Simulation summary

Task: estimate the r2SCAN+D3(BJ) result for a sheet of γ-GaSe (R3m) (1 layer) (remark: doubtful: it includes the strain energy of another functional's geometry).
Answer: formation energy -0.64 eV per atom

Q: What does DFT-PBEsol give for the (001) surface of NaMgF$_3$ (Pnma) (slab thickness = 5.3 Å)?
A: The ionization energy is 7.73 eV.

Experimentally, bulk BP (F-43m) has a band gap of 2.1 eV.
Q: What does HSEsol give for the (10$\bar{1}$0) surface of wurtzite BP (P6$_3$mc) (slab thickness = 16.6 Å)?
A: The calculated band gap is 1.13 eV.

Q: What does MACE-MPA-0 (machine-learned potential) give for a neutral vacant Zr site (3-fold site) in Hf$_2$Zr$_2$N$_3$ (R3m) (biaxially strained by -0.8% in the (0001) plane (ordered-cell indices), supercell of 28 atoms, chemical potentials of the pure elements)?
A: The formation energy is 3.14 eV.

Q: What does PBE+D4 give for Te-site Sb in BiTeCl (P6$_3$mc) (ε$_{biaxial}$ = +4.5%, strain plane (0001) in the ordered-cell basis, Sb doping level 12.5%) (remark: doubtful: the moment doesn't fit the electron count, so bands are partly filled on this k-mesh)?
A: The net spin moment of the cell is 0.889 μB and the largest spin moment on one atom is 0.186 μB.

Task: estimate the PBE+D3(BJ) result for Hg2Zr2P3Cl3 (C2/m).
Answer: highest zone-centre vibration of the computed cell 340.2 cm⁻¹

Task: estimate the DFT-PBE result for the (010) surface of Mg$_2$SnO$_4$ (Pbam) (slab thickness = 14.7 Å).
Answer: ionization energy 6.70 eV

Task: estimate the DFT-PBE result for the (11$\bar{2}$0) surface of Ge$_3$Si (P3m1) (H-terminated 6.0 Å slab).
Answer: ionization energy 5.04 eV

Q: What does DFT (LDA) give for a neutral S antisite on the Se site in Ti$_2$S$_3$Se (P3m1) (24-atom supercell, elemental reference states)?
A: The formation energy is -0.51 eV.

Q: What does SevenNet-l3i5 (machine-learned potential) give for the (100) surface of GeSiN$_2$O (P2$_1$) (slab thickness = 4.8 Å)?
A: The surface energy is 1.65 J/m².

Q: What does DFT (LDA) give for MgSn2GeO4 (Pm)?
A: The hole mass (harmonic mean over directions) is 1.141 m_e.

Task: estimate the SCAN result for the (111) surface of vacancy-ordered double perovskite K$_2$PtBr$_6$ (slab thickness = 11.5 Å).
Answer: electron affinity 4.87 eV

When the (110) surface of Mo (Im-3m) is measured, the work function is 4.95 eV ((110) face).
Q: What does DFT-PBEsol give for the (110) surface of Mo (slab thickness = 6.7 Å)?
A: The work function is 4.78 eV.

Task: estimate the PBE+D3(BJ) result for S-site P (site 1 of 4) in NbMo$_3$S$_8$ (Pmm2) (1 out of 16).
Answer: substitution energy 1.93 eV

Q: What does RPBE give for the (100) surface of ZrCuSiAs (P4/nmm) (slab thickness = 9.1 Å)?
A: The density of states within about 0.2 eV of the Fermi level is 0.404 states/eV per atom.

Q: What does DFT-HSE06 give for a sheet of CdI2-type MgBr$_2$ (number of layers: 4)?
A: The electron affinity is 2.36 eV.

Q: What does DFT (LDA) give for TaRu$_2$Al (P4/mmm) (remark: doubtful: it includes the strain energy of another functional's geometry)?
A: The formation energy is -0.62 eV per atom.

Task: estimate the MACE-MPA-0+D3(BJ) (machine-learned potential) result for Hf2Se3S (P-3m1).
Answer: bulk modulus 38 GPa

Q: What does rev-vdW-DF2 give for a sheet of SnGeS$_2$ (Pmc2$_1$) (number of layers: 2)?
A: The cleavage energy is 0.55 J/m².

Q: What does DFT-PBEsol give for Ru$_2$Pt (Immm)?
A: The calculated band gap is 0.00 eV.

Task: estimate the PET-OMat-S (machine-learned potential) result for Na$_2$AuAs (Cmcm).
Answer: volume 23.4 Å³ per atom

Task: estimate the DFT-PBE result for Ga$_5$AlSb$_6$ (P3m1).
Answer: lattice constant a 4.406 Å and lattice constant c 21.49 Å

In experiments on Fe0.5Ni0.5 (alloy, Fm-3m), the saturation moment per atom is 1.56 μB (single crystal, 300 K, disordered, volume magnetization).
Task: estimate the DFT-PBE result for NiFe (P$\bar{6}$m2).
Answer: magnetic moment 1.58 μB per atom

When YBa2Cu3O6 (P4/mmm) is measured, the volume is 14.75 Å³/atom (diffraction).
Task: estimate the DFT-PBE result for tetragonal YBa$_2$Cu$_3$O$_6$ (P4/mmm).
Answer: volume 15.2 Å³ per atom

Task: estimate the MACE-MPA-0 (machine-learned potential) result for Sn-site In in HfSnS$_2$Se$_2$ (P3m1) (1 out of 4) (remark: doubtful: it includes the strain energy of another functional's geometry).
Answer: substitution energy 0.27 eV

Q: What does DFT-r2SCAN give for the (11-20) surface of TaW2C3 (P-6m2) (4.4 Å film)?
A: The work function is 4.38 eV.

Q: What does RPBE give for a neutral vacant Ge site in GeS$_2$ (I$\bar{4}$2d) (supercell size: 24 atoms, chemical potential limit: Ge-rich) (remark: doubtful: it includes the strain energy of another functional's geometry)?
A: The formation energy is 3.16 eV.

In the lab, HfO2 (P21/c) shows a formation enthalpy of -1145 kJ/mol, or -3.955 eV/atom (298 K, Barin thermochemical tables).
Task: estimate the PW91 result for HfO$_2$ (Pca2$_1$) (remark: doubtful: it includes the strain energy of another functional's geometry).
Answer: formation energy -3.50 eV per atom

Q: What does DFT-r2SCAN give for Ti-site Zr in HfTi$_2$N$_3$ (I4/mmm) (dopant: Zr, 10%)?
A: The density of states within about 0.4 eV of the Fermi level is 0.362 states/eV per atom.

Q: What does GFN1-xTB (tight binding) give for CSi$_3$ (R3m)?
A: The density of states within about 0.4 eV of the Fermi level is 0.117 states/eV per atom.

Task: estimate the PBE+D3(BJ) result for Al$_2$TeSe (P$\bar{6}$m2).
Answer: elastic constant C33 35.34 GPa, elastic constant C44 8.74 GPa and highest zone-centre vibration of the computed cell 452.1 cm⁻¹

Task: estimate the DFT-PBE result for a sheet of Bi4S3Te3.
Answer: electron affinity 5.06 eV